First-principles data

Crystal, Symmetry, Case, Theory, Result, measured
Ba2La2Se5, Cmce, -, "the study of doping limits (r2SCAN+rVV10, against HSE06's band edges)", "upper limit of the Fermi level under n-type doping, measured down from the CBM -0.444 eV; p-type dopability limit above the valence band edge 0.69 eV", -
Re3Fe13, Amm2, (101) surface, r²SCAN, surface energy per unit area 2.93 J m-2, -
Mg2AsN3, "Cmc2_1, no. 36", -, HSE, calculated min. direct gap 4.25 eV, -
perovskite GdScO3, -, -, HSE, calculated band gap Eg 6.19 eV, -
Fe4CoGa, "P4/mmm, no. 123", -, r²SCAN, K0 169 GPa, -
NdFeO3 perovskite, -, -, r²SCAN, E_f -2.76 eV per atom, "formation enthalpy -1358 kJ/mol (298.15 K, solid-state electrochemical cells and DSC)"
Rb2NaZn2H5C4O14, "P2_1/c, no. 14", -, r²SCAN, high-frequency dielectric constant ε∞ (r2SCAN) 2.51, -
Ta4Co4Si7(001) surface, "I4/mmm, no. 139", slab: large, r²SCAN, fluorine adsorption energy calculated with the r²SCAN functional -1.79 eV, -